Hf2TaW6 in C2/m by vdW-DF-cx → density of states within about 0.2 eV of the Fermi level 0.747 states/eV per atom
Pt3Al in I4/mmm by r²SCAN → density of states within about 0.2 eV of the Fermi level 0.909 states/eV per atom, mean Fermi velocity 3.196 10⁵ m/s
NpNi2Si2 in I4/mmm by AM05 → magnetic moment 0.34 μB/atom
Mg2FeO4 in Cmmm, spins 120° spiral by GGA-PBEsol → mean distance to the nearest neighbour 1.945 Å
rhombohedral Al2Zn3Se6 in R3, no. 146 by PBEsol0 → theoretical band gap 3.34 eV
cubic Cr5CuSe8 in F-43m, no. 216, +2.4% isotropic strain within the (001) plane by MACE-MPA-0 (machine-learned potential) → volume 21.4 Å³/atom
monoclinic SnLi2Te3 in Cm, no. 8, Imm2 atomic arrangement by r²SCAN → volume 32.6 Å³/atom
MnMo7 in P4/mmm by r²SCAN → magnetic moment 0.29 μB/atom
ilmenite-type TiNiO3 by GGA-PBEsol → largest spin moment on one atom 1.486 μB [lab value: ordered moment 2.25 μB (powder, for Ni, neutron diffraction)]
orthorhombic Ga2ZnCu in Cmcm, no. 63, -2% isotropic strain within the (010) plane by HSE → theoretical band gap 0.00 eV
tetragonal ordered Hf0.2Ti0.8W in P4/mmm, no. 123 by DFT-LDA → density of states within about 0.2 eV of the Fermi level 1.443 states/eV per atom
tetragonal ordered In0.5Al0.5BN2 in I-42m, no. 121 by MACE-MPA-0 (machine-learned potential) → lowest optical phonon at the zone centre (negative if imaginary) 215.2 cm⁻¹
NbW3S4Se4 in P-6m2, -3% biaxial strain in the (0001) plane, other dimensions held by r2SCAN+D3(BJ) → density of states within about 0.4 eV of the Fermi level 0.249 states/eV per atom, energy relative to the unstrained cell 31.44 meV/atom, mean in-plane stress, positive in tension -8.816 GPa
cubic Ni2SiO4 in Fd-3m, no. 227, under an applied pressure of 10 GPa by PBEsol+SOC → largest spin moment on one atom 1.547 μB, largest orbital moment on one atom, in size 0.135 μB [lab value: Ni2SiO4 (Pnma) at ambient pressure: ordered moment 2.08 μB (for Ni, 2 K, neutron powder diffraction)]
Hf2TiTe6 in C2/m, +2% biaxial strain in the (100) plane by SOGGA → density of states within about 0.2 eV of the Fermi level 0.354 states/eV per atom
H6VO3F3 in R3m by GGA-PBEsol → theoretical band gap 0.28 eV
cubic Ir7Fe in Fm-3m, no. 225 by DFT-LDA → magnetic moment 0.00 μB/atom
Au3PSe4 in Pmn21 by OFR2 → formation energy 0.05 eV/atom
rhombohedral Mo3Nb3SiGe in R3, no. 146 by r²SCAN → elastic constant C33 363.1 GPa, elastic constant C44 130.3 GPa, Poisson's ratio (Hill average) 0.271, longitudinal speed of sound in a polycrystal 6.592 km/s, transverse speed of sound in a polycrystal 3.693 km/s, elastic Debye temperature 488.5 K
rhombohedral GaAl3Mn3YO12 in R-3, no. 148, parallel spins by r²SCAN → largest spin moment on one atom 3.283 μB
orthorhombic CN in Pnnm, no. 58 by GGA-PBEsol → volume 6.1 Å³/atom
monoclinic C7H10O5 in P21, no. 4, under an applied pressure of 6 GPa by PET-OMAD-S+D3(BJ) (machine-learned potential) → lowest optical phonon at the zone centre (negative if imaginary) 60.31 cm⁻¹
cubic AlRu7 in Fm-3m, no. 225, shear strain of +2.25% between the [110] and [001] directions by r²SCAN → mean distance to the nearest neighbour 2.661 Å, shortest distance from Ru to its first shell of neighbours 2.661 Å, longest distance from Ru to its first shell of neighbours 2.703 Å
hexagonal Ru3Ta3GeSi2 in P-62m, no. 189 by SevenNet-0 (machine-learned potential) → lowest optical phonon at the zone centre (negative if imaginary) 32.28 cm⁻¹